Computed values

DFT-r2SCAN predicts that CdSnAsP (I212121) has a formation enthalpy of -0.2 eV atom⁻¹. PBE+D3(BJ) gives H_i^× in ordered Hf0.5Ti0.5Te2 (P-3m1) (24-atom cell, from the pure elements) a formation enthalpy of 0.5 eV. DFT-r2SCAN gives I_Te (site 2 of 6) in a sheet of BiSb3Te6 (1 in 12) (remark: doubtful) a WF of 4.3 eV. SevenNet-l3i5 (machine-learned potential) predicts that the (110) surface of purple plague (AuAl2) (Fm-3m) (8.6 Å film) has a surface energy per unit area of 1.0 J m-2. rev-vdW-DF2 predicts that Sb_Te (next to 3 Mo) in TiMoTe4 (P-6m2) (under +1.5% of biaxial strain in the (0001) plane, 6.25% Sb) has a lattice parameter along the a axis of 3.691 Å, a lattice constant c of 13.48 Å, an average distance from the impurity site to the 3 nearest atoms of 2.774 Å and an atomic volume change ΔΩ/Ω0 of -0.951 %. PBE+D3(BJ) gives a 2D sheet of ordered In0.5Ga0.5Se (C2/m) (1 layer) a cleavage energy of 0.4 J m-2. HSE06@PBE predicts that the (100) surface of Ba2CaB2O6 (C2/m) (4.2 Å film) has a computed Eg of 3.7 eV. SevenNet-l3i5 (machine-learned potential) gives Lu_Ba (site 1 of 3) in Ba3CdF8 (Pm) (1 in 6) a substitution energy of -1.0 eV. DFT-PBE predicts that Vac_Ga^× in GaBSb2 (R3m) (28-atom cell) has an average DOS within approximately ±0.4 eV of the Fermi level of 0.185 states/eV per atom. rVV10 predicts that H_i^× in ordered W0.8Mo0.2S2 (Cm) (30-atom cell) has a maximum host-atom displacement of 0.083 Å. WC predicts that a (100) slab of TiTaGe2Si2 (C2) (8.5 Å film) (remark: doubtful: it includes the strain energy of another functional's geometry) has a surface energy per unit area of 1.9 J m-2. DFT-PBEsol predicts that Al2In2Sb3As (Cmm2) has a computed Eg of 0.2 eV. DFT-PBE gives a (110) slab of rock salt HfC (Fm-3m) (6.6 Å film) an average DOS within approximately ±0.2 eV of the Fermi level of 0.240 states/eV per atom. PET-OMAD-S+D3(BJ) (machine-learned potential) gives Ga6AlInN8 (Pm) a cell volume per atom of 12 A^3/atom. MACE-MPA-0 (machine-learned potential) gives In_Te^× in NaCl-type InTe (32-atom cell, Te-rich) a formation enthalpy of 1.3 eV. DFT-PBE predicts that Vac_Pd^× in BiPd (P63/mmc) (32-atom cell) has an average DOS within approximately ±0.4 eV of the Fermi level of 0.515 states/eV per atom. DFT-PBEsol predicts that a (10-11) slab of ordered Mg0.75Cd0.25 (P63/mmc) (11.0 Å film) (remark: doubtful) has an average DOS within approximately ±0.2 eV of the Fermi level of 0.500 states/eV per atom. DFT-PBEsol predicts that the (100) surface of PdNiInSb (Pmn21) (7.3 Å film) has a WF of 4.5 eV. HSE06@PBE predicts that the (11-20) surface of CdZnS2 (R3m) (5.9 Å film) has a computed lowest direct band-gap energy E_dir of 3.027 eV. HSE06@PBE gives a slab cut parallel to the (11-20) plane of GaAl2Sb3 (about 9 Å thick ({110} on the underlying cubic axes), with Bi for the outermost Sb) a conduction band minimum below the vacuum level of 3.6 eV. DFT-r2SCAN gives a slab cut parallel to the (110) plane of SiO2 (about 12 Å thick, with Se for the outermost O) a WF of 3.3 eV. revPBE gives a (100) slab of Au3In (I4/mmm) (8.3 Å film) (remark: doubtful) an average DOS within approximately ±0.2 eV of the Fermi level of 0.339 states/eV per atom. DFT-PBE gives the (110) surface of In (I4/mmm) (7.3 Å film) a computed Eg of 0.0 eV. In the lab, bulk In (I4/mmm) shows a band gap of 0 eV (a metal, no gap). PET-OMAD-S (machine-learned potential) predicts that CdZn4Te5 (R3m) has an incompressibility of 46 GPa. DFT-PBEsol predicts that a slab cut parallel to the (010) plane of ordered In0.5Ga0.5N (about 12 Å thick (on the ordered crystal's own axes), with Sc for the outermost In) has a mean distance to the closest neighbouring atom of 1.984 Å, a height difference Δz between the highest and lowest atoms of 9.386 Å and a nearest-neighbor distance between a substituted site and the rest of the film of 1.986 Å. DFT (LDA) predicts that a (001) slab of TiNbN2 (I41/amd) (4.3 Å film) (remark: doubtful: it includes the strain energy of another functional's geometry) has a surface energy per unit area of 1.8 J m-2. DFT-r2SCAN gives the (100) surface of MnCoF4 (Cmmm) (6.7 Å film) (remark: not the ground state) a conduction band minimum below the vacuum level of 5.1 eV. DFT (LDA) predicts that Sb_Sn in ordered Sn0.25Si0.25Ge0.5 (P3m1) (1 in 9) has an average DOS within approximately ±0.4 eV of the Fermi level of 0.136 states/eV per atom. PBE+D3(BJ) predicts that a 2D sheet of Mo3S4Se2 (Cm) (1 layer) has a formation enthalpy of -0.8 eV atom⁻¹. DFT (LDA) predicts that a 2D sheet of Ta2PdSe6 (C2/m) (1 layer) has an average DOS within approximately ±0.2 eV of the Fermi level of 0.141 states/eV per atom. DFT-PBEsol gives a (010) slab of Ca2PtZn (Amm2) (8.4 Å film) a WF of 3.0 eV. HSE06@PBE predicts that Ba2SrCaZr4O12 (I4/mmm) has a computed Eg of 5.1 eV.